Within MS2, beta-HfB2O5 is found to have an elastic constant C33 of 465 GPa, an elastic constant C44 of 158 GPa and an elastic constant C66 of 138 GPa.
Within hybrid DFT (HSE06), MnWO4 in P2/c, No. 13 is found to have an elastic constant C33 of 269 GPa, an elastic constant C44 of 61.3 GPa and an elastic constant C66 of 24.8 GPa.
α-Sn in Fd-3m, No. 227 was studied in r2SCAN0, where its elastic constant C33 equals 78.1 GPa, its elastic constant C44 equals 40.2 GPa and its elastic constant C66 equals 40.2 GPa. In experiments on Sn (Fd-3m), the C44 is 36.2 GPa (semiconducting form).
Within revPBE+D3, alpha-WB is found to have an elastic constant C33 of 634 GPa, an elastic constant C44 of 254 GPa and an elastic constant C66 of 287 GPa.
Within r2SCANh, Ni3Si in Pm-3m, No. 221 is found to have an elastic constant C33 of 357 GPa, an elastic constant C44 of 151 GPa and an elastic constant C66 of 151 GPa.
Within SCAN, LiN3 in C2/m is found to have an elastic constant C33 of 156 GPa and an elastic constant C66 of 22.2 GPa.
K2Mg(CO3)2 in R-3m, No. 166 was studied in revPBE, where its elastic constant C33 equals 31.5 GPa, its elastic constant C44 equals 12.0 GPa and its elastic constant C66 equals 39.5 GPa.
Within r2SCAN+D3, tetragonal BaMoO4 is found to have an elastic constant C33 of 88.2 GPa, an elastic constant C44 of 29.6 GPa and an elastic constant C66 of 36.2 GPa.
Within rev-vdW-DF2, CuSe3Br in Pmna, No. 53 is found to have an elastic constant C33 of 61.7 GPa, an elastic constant C44 of 14.9 GPa and an elastic constant C66 of 10.3 GPa.
Within B3LYP, rock-salt LaS in Fm-3m, No. 225 is found to have an elastic constant C33 of 176 GPa, an elastic constant C44 of 23.7 GPa and an elastic constant C66 of 23.7 GPa.
orthorhombic perovskite NdScO3 was studied in revTPSS, where its elastic constant C33 equals 280 GPa, its elastic constant C44 equals 86.0 GPa and its elastic constant C66 equals 102 GPa.
half-Heusler ZrCoSb in F-43m was studied in r2SCAN+rVV10, where its elastic constant C33 equals 301 GPa, its elastic constant C44 equals 74.6 GPa and its elastic constant C66 equals 74.6 GPa.
B2 YMg was studied in DFT (PBE), where its elastic constant C33 equals 52.7 GPa, its elastic constant C44 equals 38.0 GPa and its elastic constant C66 equals 38.0 GPa. As measured, it has a C44 of 39 GPa.
TaV2 Laves phase in Fd-3m, No. 227 was studied in r2SCAN+D3, where its elastic constant C33 equals 278 GPa, its elastic constant C44 equals 28.0 GPa and its elastic constant C66 equals 28.0 GPa.
Within DFT (LDA), GdVO4 in I4_1/amd, No. 141 is found to have an elastic constant C33 of 332 GPa, an elastic constant C44 of 43.9 GPa and an elastic constant C66 of 13.8 GPa.
skutterudite CoSb3 was studied in r2SCAN+D4, where its elastic constant C33 equals 207 GPa, its elastic constant C44 equals 58.3 GPa and its elastic constant C66 equals 58.3 GPa.
NaSi3BO8 in P-1 was studied in r2SCANh, where its elastic constant C33 equals 120 GPa, its elastic constant C44 equals 61.2 GPa and its elastic constant C66 equals 40.3 GPa.
Within AM05, Be in P63/mmc is found to have an elastic constant C33 of 395 GPa, an elastic constant C44 of 166 GPa and an elastic constant C66 of 143 GPa. Experimentally, it has a C33 of 349 GPa (hcp, 298 K), a C44 of 162.5 GPa (hcp, single crystal, 298 K) and a C66 of 132.8 GPa.
L12 NbRh3 was studied in revPBE+D3, where its elastic constant C33 equals 452 GPa, its elastic constant C44 equals 214 GPa and its elastic constant C66 equals 214 GPa.
Within optB88-vdW, WB4 in P6_3/mmc, No. 194 is found to have an elastic constant C33 of 948 GPa, an elastic constant C44 of 135 GPa and an elastic constant C66 of 213 GPa.
TmZn in Pm-3m, No. 221 was studied in DFT (PBEsol), where its elastic constant C33 equals 103 GPa, its elastic constant C44 equals 51.1 GPa and its elastic constant C66 equals 51.1 GPa. In the lab, it shows a C44 of 52.2 GPa (300 K).
bertrandite Be4Si2O7(OH)2 was studied in DFT (r2SCAN), where its elastic constant C33 equals 237 GPa, its elastic constant C44 equals 94.3 GPa and its elastic constant C66 equals 64.3 GPa.
PbF2 in Fm-3m, No. 225 was studied in LAK, where its elastic constant C33 equals 109 GPa, its elastic constant C44 equals 23.0 GPa and its elastic constant C66 equals 23.0 GPa. As measured, it has a C44 of 24.54 GPa (cubic, single crystal, 300 K).
Within r2SCAN+D3, geikielite (MgTiO3) in R-3, No. 148 is found to have an elastic constant C33 of 288 GPa, an elastic constant C44 of 89.4 GPa and an elastic constant C66 of 101 GPa.
Mg2Si in Fm-3m was studied in PBE+D3, where its elastic constant C33 equals 124 GPa, its elastic constant C44 equals 49.6 GPa and its elastic constant C66 equals 49.6 GPa. When it is measured, the C44 is 46.4 GPa (sound velocities).
Within RPBE, fcc Ir in Fm-3m, No. 225 is found to have an elastic constant C33 of 562 GPa, an elastic constant C44 of 246 GPa and an elastic constant C66 of 246 GPa. As measured, Ir (Fm-3m) has a C44 of 256 GPa (single crystal, 300 K).
Within r2SCANh, δ-AlO(OH) in Pmn2_1, No. 31 is found to have an elastic constant C33 of 365 GPa, an elastic constant C44 of 172 GPa and an elastic constant C66 of 134 GPa.
Within HSEsol, wolframite InNbO4 is found to have an elastic constant C33 of 314 GPa, an elastic constant C44 of 74.9 GPa and an elastic constant C66 of 67.0 GPa.
monoclinic Cu2GeS3 in Cc was studied in PBE+D3, where its elastic constant C33 equals 139 GPa, its elastic constant C44 equals 28.0 GPa and its elastic constant C66 equals 39.7 GPa.
Within hybrid DFT (HSE06), spinel-type K2Cd(CN)4 is found to have an elastic constant C33 of 21.4 GPa, an elastic constant C44 of 3.2 GPa and an elastic constant C66 of 3.2 GPa.
AlB2-type ZrB2 was studied in vdW-DF-cx, where its elastic constant C33 equals 440 GPa, its elastic constant C44 equals 260 GPa and its elastic constant C66 equals 256 GPa. Experiment gives it a C33 of 436 GPa (hexagonal), a C44 of 247.5 GPa (single crystal, 300 K) and a C66 of 255.4 GPa (single crystal, 300 K, rectangular parallelepiped resonance).
Within r2SCAN0, layered perovskite Sr2RuO4 in I4/mmm is found to have an elastic constant C33 of 276 GPa, an elastic constant C44 of 66.1 GPa and an elastic constant C66 of 62.0 GPa. Experimentally, it has a C33 of 257.2 GPa (tetragonal layered perovskite, single crystal, 4 K, resonant ultrasound spectroscopy), a C44 of 69.5 GPa (tetragonal layered perovskite, single crystal, 4 K, resonant ultrasound spectroscopy) and a C66 of 61.2 GPa (300 K, resonant ultrasound spectroscopy).